We ran r2SCAN on zirconium silicate (ZrSiO₄) (space group F4̄3m) (under 5 GPa) (remark: doubtful) and found that its hole effective mass (harmonic mean over directions) is 2.123 m_e.

We ran HSE06@PBE on InGa₂AlO₆ (space group R3) (-0.5% [11̄00] uniaxial strain) and found that its computed smallest direct gap is 4.569 eV.

We ran PW91 on InGaSbBi (space group R3m) and found that its density of states within about 0.2 eV of the Fermi energy is 0.094 states/eV per atom.

We ran PBEsol on LiPdGa₂ (space group Fm3̄m) and found that its unit cell dimension a is 6.084 Å, its crystallographic density Dx is 7.455 g/cm3 and its average nearest-neighbour interatomic distance is 2.635 Å. As measured, it has a = 6.055 Å (diffraction).

When CaZn₂Cu₃ (space group Cmmm) (+1.5% [100] uniaxial strain) is calculated with SevenNet-0 (machine-learned potential), the average volume per atom is 16.2 Å3/atom.

We ran PBEsol on rubidium hydride (RbH) (space group Fm3̄m) (constrained to the CsH lattice) and found that its Poisson's ratio (Voigt–Reuss–Hill average) is 0.113, its longitudinal acoustic velocity (polycrystalline average) is 2.515 km s⁻¹, its polycrystalline transverse sound velocity is 1.661 km s⁻¹ and its Debye temperature (elastic) is 173.0 K.

We ran r2SCAN on PZT 50/50 (Pb₂ZrTiO₆) (space group P4/mmm) (under 3 GPa) and found that its hole effective mass (harmonic mean over directions) is 0.462 m_e.

We ran PBEsol on nickel trialuminide (NiAl₃) (space group I4/mmm) and found that its ρλ figure of merit for basal-plane transport is 7.114 10⁻¹⁶ Ω m² and its ρ0λ along c is 7.617 10⁻¹⁶ Ω m².

When Ca₂NbSnO₆ (space group I4/m) is calculated with TPSS (remark: doubtful: it includes the strain energy of another functional's geometry), the E_f is -2.46 eV per atom.

When CuFeOTe (space group P3m1) is calculated with r2SCAN (remark: not the ground state), the density of states within about 0.2 eV of the Fermi energy is 0.510 states/eV per atom, the average vF is 3.242 10⁵ m/s, the spin polarization P close to the Fermi level is -50.33 % and the maximum spin magnetic moment on a single atom is 3.328 μ_B.

We ran LDA on CaTiO₂Se (space group Pmm2) and found that its electron effective mass is 0.44 m_e.

When lithium gallate (LiGaO₂) (space group Imma) is calculated with PBEsol, the crystallographic density Dx is 5.288 g/cm3, the average nearest-neighbour interatomic distance is 1.991 Å, the unit cell dimension a is 5.698 Å, the b-axis length is 8.409 Å and the length of lattice vector c is 5.697 Å. In the lab, LiGaO2 (orthorhombic, point group mm2, Pna21) shows a density of 4.187 g/cm³ (single crystal).